ZnSnSbP (Cc, No. 9)
functional: r2SCAN+rVV10 with the gap of HSE06, with independent particles
extinction coefficient k of the film at 193 nm: 2.48
Re(ñ) of the film at 193 nm: 1.25

CoCO3 (R-3c)
functional: r2SCAN+DMFT at 600 K with no U on the anions, paramagnetic, at long wavelengths
n(ω→0) from DMFT: 1.77
experimental value: refractive index 1.855 (at 589 nm, in the basal plane)

NbMnCo4(111) slab (F-43m, No. 216)
functional: r2SCAN meta-GGA
E_surf: 2.66 J/m^2

CaAlO(BO3) (Cccm, No. 66), no spin
functional: r2SCAN meta-GGA
V/N: 13.0 A^3/atom
experimental value: CaAlO(BO3) (Ccc2): volume 12.89 Å³/atom (diffraction)

CuAl3As2Te2 (P-4m2)
functional: DD-RSH-CAM with spin-orbit coupling
calculated smallest vertical gap relative to the band gap Eg, both from DD-RSH-CAM: 0.00 eV

Nb3Co2Si (Fd-3m, No. 227)
functional: r2SCAN meta-GGA
magnetization M: 0.40 μ_B/atom

Zn2Sn2SbP3 (C2, No. 5)
functional: r2SCAN meta-GGA
electronic contribution to the dielectric constant: 12.45
minimum optical phonon frequency at q = 0: 71 cm-1
highest zone-centre phonon wavenumber with the longitudinal-optical (LO) correction: 342 cm-1
frequency of the softest polar mode: 194 cm-1
static birefringence: 0.197

Ga4TeSe3 (P63mc)
functional: r2SCAN+rVV10
ω_max(Γ) without LO-TO splitting: 303 cm-1
differential Raman cross-section per unit volume of the most intense peak between 700 and 1400 cm⁻¹: 0.0 10⁻⁹ per cm and steradian
total Raman dS/dΩ (non-LO modes, 700–1400 cm⁻¹): 0.0 10⁻⁹ per cm and steradian

PdTe5 (P-3m1, No. 164)
functional: r2SCAN meta-GGA
formation energy from the elements: -0.10 eV atom⁻¹

HfZrGe4 (Amm2)
functional: r2SCAN meta-GGA
calculated density: 8.60 g/cm3
energy relative to competing phases: -1 meV/atom
cohesive energy (E_coh): 5.15 eV atom⁻¹
density of states at the Fermi level: 0.27 per eV per atom

Ti5N2 (C2/c, No. 15)
functional: r2SCAN meta-GGA
V/N: 13.1 A^3/atom

LaYIn6 (P4/mmm, No. 123)
functional: r2SCAN meta-GGA
V/N: 25.8 A^3/atom

pyrochlore yttrium hafnate (Fd-3m, No. 227)
functional: r2SCAN0, of the electrons alone, at long wavelengths
birefringence magnitude: 0.000
refractive index n: 1.949

ScInTe3 (Cmc21, No. 36)
functional: r2SCAN+rVV10
formation energy from the elements: -0.91 eV atom⁻¹

AgAu7 (Fm-3m)
functional: Meep, on r2SCAN
image contrast of the mask's dense lines: 98.8 %
mask's best-focus shift between two pitches: 6.2 nm

HfGeTe (P4/nmm, No. 129)
functional: r2SCAN meta-GGA
ratio of the two largest principal plasma energies (smaller/larger): 1
integrated solar absorptance A_sol of an optically flat surface: 51 %
daylight transmittance at a film thickness of 10 nm: 26 %
−ε1/ε2 at 633 nm: 0.00
reflectance at 633 nm: 43 %
difference in reflectivity between polarization directions at a wavelength of 633 nm: 4 points

orthorhombic magnesium silicon nitride
functional: Boltzmann equation in r2SCAN
off-diagonal fraction κOD/κL at 300 K (BTE, r2SCAN): 0.53 %
max/min LTC anisotropy at 300 K (DFT-r2SCAN + BTE): 1.13
smallest principal value of the lattice thermal conductivity tensor at 300 K from the Boltzmann transport equation with r²SCAN: 53.65 W/(m K)
average phonon broadening relative to mode frequency at 300 K from the BTE with the r2SCAN functional: 0.41 %
lattice thermal conductivity (κxx + κyy + κzz)/3 at 300 K (r2SCAN, BTE): 58.30 W/(m K)
experimental value: thermal conductivity 23 W/(m K) (ceramic, 300 K)

MgCu4In (F-43m)
functional: r2SCAN meta-GGA
bulk resistivity at room temperature: 8.9 uOhm cm

Zn2TiON2 (Cmc21, No. 36)
functional: HSE06 hybrid DFT
calculated energy band gap: 3.37 eV

Ca2TiO4 (Pbca, No. 61)
functional: HSE06 hybrid DFT
electronic contribution to the dielectric constant: 4.17
minimum optical phonon frequency at q = 0: 94 cm-1
highest zone-centre phonon wavenumber with the longitudinal-optical (LO) correction: 824 cm-1

tantalum (Ta) (R-3m, No. 166)
functional: r2SCAN meta-GGA
calculated density: 16.18 g/cm3
energy relative to competing phases: 109 meV/atom
cohesive energy (E_coh): 7.86 eV atom⁻¹
density of states at the Fermi level: 0.80 per eV per atom
experimental value: Ta (Im-3m): density 16600 kg/m³ (at STP), cohesive energy 8.02 eV per atom (sublimation energy)

Cd2AuGaSe4 (Cm)
functional: HSE06 hybrid DFT
minimum vertical separation between the two lowest conduction bands near the CBM (HSE06, up to 5 eV): 1.59 eV

ScZr4N4(201) slab (C2/m, No. 12)
functional: r2SCAN meta-GGA
E_surf: 1.79 J/m^2

TbTiSi (P4/nmm), (001) surface
functional: r2SCAN meta-GGA
work function: 2.77 eV

B3 magnesium telluride
functional: HSE06 hybrid DFT
calculated energy band gap: 3.28 eV
experimental value: band gap 3.5 eV (quoted in the Experimental column of Table 1)

Sc2GeTe4 (C2/m, No. 12), temperature: 300
functional: Boltzmann equation in the hybrid HSE06
direction-averaged lattice thermal conductivity κ_lat at 300 K from the HSE06 phonon BTE: 1.07 W/(m K)
smallest eigenvalue of the HSE06 κl tensor at 300 K: 0.77 W/(m K)
κ_lat anisotropy (most conductive over least conductive direction) at T = 300 K in HSE06: 1.88
HSE06 average phonon linewidth-to-frequency ratio at 300 K: 6.2 %
wave-like tunneling fraction of κL at 300 K from the Boltzmann transport equation with HSE06: 18.77 %

rock-salt LaSe (Fm-3m)
functional: GGA-PBEsol
calculated density: 6.64 g/cm3
energy relative to competing phases: -135 meV/atom
density of states at the Fermi level: 0.64 per eV per atom

AgCuInGaTe4 (I-4, No. 82)
functional: HSE06 hybrid DFT
calculated energy band gap: 1.05 eV

FeBe3 (Pm-3m)
functional: G0W0 from PBEsol
excited-electron lifetime at 2 eV from one-shot GW on top of PBEsol: 3.7 fs
electron IMFP at 2 eV from PBEsol-based G0W0: 3.1 nm
electron IMFP at 5 eV from PBEsol-based G0W0: 1.3 nm
inelastic lifetime τ of 2 eV holes from PBEsol-based G0W0: 5.9 fs
hole inelastic mean free path at 2 eV (G0W0 on top of PBEsol): 1.5 nm
PBEsol-based G₀W₀ electron inelastic mean free path ratio (majority over minority spin) at 2 eV: 2.45

Cu2Al (I4/mmm, No. 139)
functional: r2SCAN meta-GGA
calculated density: 6.96 g/cm3
energy relative to competing phases: 10 meV/atom
cohesive energy (E_coh): 4.02 eV atom⁻¹
density of states at the Fermi level: 0.22 per eV per atom

WZ indium phosphide
functional: HSE06 hybrid DFT
V/N: 25.7 A^3/atom
experimental value: InP (F-43m): volume 25.03 Å³/atom (diffraction)

ZnIn2SnP4 (I-42m, No. 121)
functional: r2SCAN+rVV10
formation energy from the elements: -0.30 eV atom⁻¹